La2PtPd2 [Immm], (100) surface, 12.4 Å film by DFT (PBEsol) → surface energy γ 1.27 J/m^2
rhombohedral CaGaBSnO6 [R3, No. 146] by DFT (r2SCAN) → highest Γ-point phonon frequency of the simulation cell 1123 cm-1
rutile VO2(110) slab, film thickness 6.4 Å by DFT (PBEsol) → net magnetic moment μ 0.32 μ_B/atom
Sc2PdAg [P4/mmm], (110) surface, 11.7 Å film by r²SCAN+D3(BJ)-ATM → WF 3.54 eV
monoclinic Nb2Cr3C2 [C2/m, No. 12] by PET-OMat-S (machine-learned potential) → E_form -0.20 eV atom⁻¹
hexagonal Ir2B3 [P63/mmc, No. 194], neutral oxygen interstitial (O_i), 70-atom host supercell by vdW-DF3-opt1 (remark: doubtful: the cells may differ in a second way, such as a distortion that only some of them made, so their differences needn't come from the stated change) → density of states within about 0.4 eV of the Fermi energy 0.204 states/eV per atom
monoclinic VB3(001) slab [C2/m, No. 12], film thickness 5.5 Å by r²SCAN+rVV10 → WF 4.47 eV
Cs2InCrI2Cl4 [I4/mmm] by DFT (r2SCAN) → net magnetic moment μ 0.30 μ_B/atom
triclinic Al2PAs [P1, No. 1], substitutional antimony impurity at the arsenic site (Sb_As) (site 4 of 4), 1 of 8 replaced by DFT (r2SCAN) → a-axis lattice constant 3.955 Å, b-axis length 6.851 Å, c-axis length 13.59 Å, average distance from the dopant site to its 4 nearest neighbors 2.576 Å, relative change in volume per atom 1.700 %
cubic Cu6BiPS8 [F-43m, No. 216] by DFT (r2SCAN) → calculated energy band gap 0.00 eV
orthorhombic Y3Cu3AlIn2 [Amm2, No. 38] by DFT (PBEsol) → density of states within about 0.4 eV of the Fermi energy 0.517 states/eV per atom
orthorhombic La3Pt3Ni(100) slab [Imm2, No. 44], film thickness 8.1 Å by DFT (r2SCAN) → density of states within about 0.2 eV of the Fermi energy 0.620 states/eV per atom
tetragonal BaPtGe3 [I4mm, No. 107], substitutional iron impurity at the platinum site (Fe_Pt), 1 of 5 replaced by DFT (PBEsol) → density of states within about 0.4 eV of the Fermi energy 0.380 states/eV per atom
monoclinic Bi2Si2O7(110) slab [C2/m, No. 12], film thickness 5.6 Å by hybrid DFT (HSE06) → surface energy γ 0.65 J/m^2
Ba2Pt5Cu5 [Pmmm] by DFT (r2SCAN) → density of states within about 0.4 eV of the Fermi energy 0.362 states/eV per atom
YZrP2 [R-3m], (11-20) surface, 13.3 Å film by DFT (r2SCAN) → average nearest-neighbour interatomic distance 2.648 Å, film thickness measured between the outermost atomic centers 11.74 Å, shortest interatomic distance 2.491 Å
Hf4InGa [P4/mcc] by OFR2 → density of states within about 0.4 eV of the Fermi energy 1.034 states/eV per atom
Hf2NbC3 [P-3m1], (10-10) surface, 8.4 Å film by vdW-DF3-opt2 → WF 3.97 eV
rhombohedral HfSeHBr [R3m, No. 160], two-dimensional (2D) nanosheet, 2-layer slab by rev-vdW-DF2 → harmonic mean of the directional hole effective masses 0.548 m_0
monoclinic NiWO4 [P2/c, No. 13], substitutional palladium impurity at the nickel site (Pd_Ni), 12.5% Pd substitution by hybrid DFT (HSE06) (remark: not the ground state) → calculated maximum bandgap in the neighbourhood of the Fermi energy 2.937 eV, calculated gap between the highest occupied and lowest unoccupied levels 2.937 eV, M_tot per cell 12 Bohr magnetons, largest atomic spin magnetic moment 1.760 Bohr magnetons; vs lab value: undoped NiWO4 (monoclinic wolframite, P2/c): band gap = 3.0 eV (powder, 300 K, optical absorption)
monoclinic FrGaS2(001) slab [C2/c, No. 15], film thickness 8.2 Å by hybrid DFT (HSE06) → average nearest-neighbour interatomic distance 2.556 Å, film thickness measured between the outermost atomic centers 7.356 Å, shortest interatomic distance 2.095 Å
Cu2CdSnTe4 [I-42m], Ta substituting for Cu, 1 in 8 by hybrid DFT (HSE06) (remark: doubtful: it includes the strain energy of another functional's geometry) → ΔE_sub 2.96 eV
tetragonal Tl2TeCl4Br2 [I4/m, No. 87] by PET-OMat-S (machine-learned potential) → volume 33.4 Å³ per atom
orthorhombic Co2N(100) slab [Pnnm, No. 58], film thickness 8.4 Å by TASK (remark: doubtful: the average over energy may be far from the value at the Fermi level itself, and can even change the other way) → density of states within about 0.2 eV of the Fermi energy 0.908 states/eV per atom